DFT results

formula; space group; case; experimental value; theory; remark; result
MgPbO2; -; sheet, +2% biaxial strain in its plane; -; DFT-PBEsol; -; "mean distance to the nearest neighbour 2.160 Å; height between the outermost atoms 10.52 Å; shortest distance from O to its first shell of neighbours 2.025 Å; longest distance from O to its first shell of neighbours 2.336 Å"
CaPbHf2O6; P4/mmm; -; -; DFT-PBE; -; "density 8.200 g/cm³; mean distance to the nearest neighbour 2.230 Å; lattice constant a 4.137 Å; lattice constant c 8.284 Å; mean distance from the Hf site to its 6 nearest neighbours 2.070 Å"
Y2InN3; Immm; -; -; rev-vdW-DF2; doubtful: it includes the strain energy of another functional's geometry; energy of formation -1.23 eV per atom
cubic perovskite CsGeI3; -; -; CsGeI3 (R3m): volume 42.79 Å³/atom (293 K, diffraction); DFT-PBEsol; doubtful: differences from other cells or methods may come from unequal k-meshes, smearings or other settings; volume 40.4 Å³ per atom